{"compound": "trilithium phosphate", "space_group": "I-42m", "method": "HSE", "atomic volume [A^3/atom]": 9.6, "expt.": "Li3PO4 (Pnma): volume 9.89 Å³/atom (diffraction)"}
{"compound": "Ga2AlBP4", "space_group": "I-42m", "method": "PET-MAD-S 1.6 (machine-learned potential)", "atomic volume [A^3/atom]": 17.8}
{"compound": "Hg4ZnSe4Te", "space_group": "Imm2", "method": "r²SCAN", "atomic volume [A^3/atom]": 29.3}
{"compound": "TiPtAl2", "space_group": "P4/mmm", "method": "r²SCAN", "atomic volume [A^3/atom]": 15.0}